{"compound": "SnPbGe3Si", "space_group": "Cm", "system": "Cm order with 71% unlike pairs", "method": "DFT-PBEsol", "remark": "doubtful: it relaxed to a cell whose proportions differ from the given one's by over 8%", "N(E) within ~0.4 eV of E_F [states/eV per atom]": 0.099}
{"compound": "MgCdSSe", "space_group": "R3m", "system": "-0.75% uniaxial strain along [0001]", "method": "MACE-MPA-0 (machine-learned potential)", "mean atomic volume [Å3/atom]": 26.6}
{"compound": "Pt2TaSe3Te3", "space_group": "Cm", "method": "HISS", "N(E) within ~0.2 eV of E_F [states/eV per atom]": 0.370}
{"compound": "NbTiC2", "space_group": "P4/mmm", "method": "DFT (LDA)", "calculated bandgap energy [eV]": 0.00}
{"compound": "vacancy-ordered double perovskite caesium hexachloroplatinate", "system": "ε_[110] = +1.6%, uniaxial", "method": "DFT-PBEsol", "calculated bandgap energy [eV]": 1.96, "experiment": "unstrained Cs2PtCl6 (Fm-3m): optical gap = 2.16 eV (powder)"}
{"compound": "TiSrP2O8", "space_group": "P-3m1", "method": "DFT-HSE06", "calculated min. direct gap [eV]": 4.096}
{"compound": "NaLiMgZrSe4", "space_group": "P2/m", "system": "-1% uniaxial strain along [100]", "method": "DFT-PBEsol", "mean atomic volume [Å3/atom]": 21.3}
{"compound": "SrMoS3", "space_group": "Pm-3m", "system": "at 6 GPa", "method": "DFT-PBEsol", "N(E) within ~0.2 eV of E_F [states/eV per atom]": 0.462}
{"compound": "hexagonal germanium oxide", "system": "ε_[0001] = -3%, uniaxial", "method": "DFT-HSE06", "remark": "doubtful", "directional harmonic mean hole mass ⟨1/m_h*⟩⁻¹ [m_0]": 3.218}
{"compound": "LaPt4Si", "space_group": "Cmmm", "method": "MACE-MPA-0 (machine-learned potential)", "mean atomic volume [Å3/atom]": 18.3}
{"compound": "TiCo4Pt", "space_group": "F-43m", "method": "DFT-PBEsol", "N(E) within ~0.2 eV of E_F [states/eV per atom]": 1.515, "spin polarization near the Fermi level [%]": -70.73, "G_VRH [GPa]": 88.49, "aggregate Young's modulus Y (VRH) [GPa]": 235.2, "elastic stiffness coefficient c11 [GPa]": 338.9, "elastic stiffness coefficient c12 [GPa]": 173.8}
{"compound": "TlNa2PS4", "space_group": "I-42m", "method": "DFT-PBEsol", "frequency of the lowest Γ-point optical mode (negative values denote imaginary frequencies) [cm-1]": 34.45, "direction-averaged optical dielectric constant": 5.139, "zero-frequency electronic refractive index (directional average)": 2.267, "birefringence n_∥ − n_⊥ relative to the optic axis": 0.168}
{"compound": "Ga6NP4As", "space_group": "P3m1", "system": "at a pressure of 10 GPa", "method": "optPBE-vdW", "mean atomic volume [Å3/atom]": 18.0}
{"compound": "wolframite-type indium orthoniobate", "system": "ε_[010] = +1.5%, uniaxial", "method": "DFT-PBEsol", "mean atomic volume [Å3/atom]": 12.1, "experiment": "unstrained InNbO4 (P2/c): volume = 11.96 Å³/atom (diffraction)"}
{"compound": "Ga2Al2Se3S", "space_group": "P3m1", "method": "rev-vdW-DF2", "mean atomic volume [Å3/atom]": 24.2}
{"compound": "MgCa3O", "space_group": "Pm-3m", "method": "HSEsol+SOC", "compression modulus [GPa]": 45}
{"compound": "AlNbTiC", "space_group": "P-6m2", "method": "DFT-r2SCAN", "N(E) within ~0.4 eV of E_F [states/eV per atom]": 0.345, "E − E(P-3m1 order, 0% unlike pairs) [meV atom⁻¹]": 3.031}
{"compound": "Co2CrGe", "space_group": "P4/mmm", "system": "(110) biaxial strain, ε = -0.8%", "method": "PET-OMat-S (machine-learned potential)", "strain energy per atom [meV atom⁻¹]": 1.082, "⟨σ_∥⟩ (tension positive) [GPa]": -1.758}
{"compound": "AgTa", "space_group": "P4/nmm", "method": "PET-OMat-S (machine-learned potential)", "formation enthalpy [eV/atom]": 0.27}
{"compound": "ordered PbHf0.5Zr0.5O3", "space_group": "P4/mmm", "system": "keeping the Pb2HfTiO6 lattice", "method": "rSCAN", "directional harmonic mean hole mass ⟨1/m_h*⟩⁻¹ [m_0]": 0.447}
{"compound": "Li6UO6 (hexalithium uranate)", "space_group": "R-3m", "method": "DSH", "calculated min. direct gap [eV]": 6.504}
{"compound": "ordered Sc2Te0.5Se2.5", "space_group": "C2", "method": "DFT-PBEsol", "mean atomic volume [Å3/atom]": 24.5}
{"compound": "ordered Cs0.5K0.5HI2", "space_group": "I422", "method": "DFT-r2SCAN", "mean atomic volume [Å3/atom]": 39.5}
{"compound": "TlKMg2Cs2Te4", "space_group": "Cm", "system": "shear strain of +4.5% between the [100] and [010] directions", "method": "DFT-HSE06", "calculated min. direct gap [eV]": 2.534, "directional harmonic mean hole mass ⟨1/m_h*⟩⁻¹ [m_0]": 0.733, "strain energy per atom [meV atom⁻¹]": 3.129, "τ_shear [GPa]": 0.517}
{"compound": "ZnHf", "space_group": "P4/nmm", "method": "DFT-HSE06", "calculated bandgap energy [eV]": 0.00}
{"compound": "C4O2Se4", "space_group": "P21/c", "system": "+1.5% biaxial strain in the (010) plane", "method": "rVV10", "strain energy per atom [meV atom⁻¹]": 1.159, "⟨σ_∥⟩ (tension positive) [GPa]": 0.613}
{"compound": "AgKO2", "space_group": "C2/m", "method": "DFT-r2SCAN", "directional harmonic mean hole mass ⟨1/m_h*⟩⁻¹ [m_0]": 1.787, "energy per atom referenced to the Pmmm structure [meV atom⁻¹]": 11.82}
{"compound": "Au2InGaTe4", "space_group": "I-42m", "method": "DFT-PBEsol", "mean atomic volume [Å3/atom]": 31.1}
{"compound": "GaRuLa3", "space_group": "Fmmm", "method": "DFT-PBEsol", "formation enthalpy [eV/atom]": -0.37}
{"compound": "Ag2ScO4", "space_group": "I41/a", "method": "DFT-r2SCAN", "mean atomic volume [Å3/atom]": 11.6}
{"compound": "Rh5Nb", "space_group": "Cmmm", "system": "(010) biaxial strain, ε = -0.8%", "method": "DFT-r2SCAN", "N(E) within ~0.2 eV of E_F [states/eV per atom]": 0.763, "strain energy per atom [meV atom⁻¹]": 2.717, "⟨σ_∥⟩ (tension positive) [GPa]": -3.551}
{"compound": "Cd2AuAg3Ge2S4Se4", "space_group": "C2", "method": "DFT-r2SCAN", "mean atomic volume [Å3/atom]": 24.8}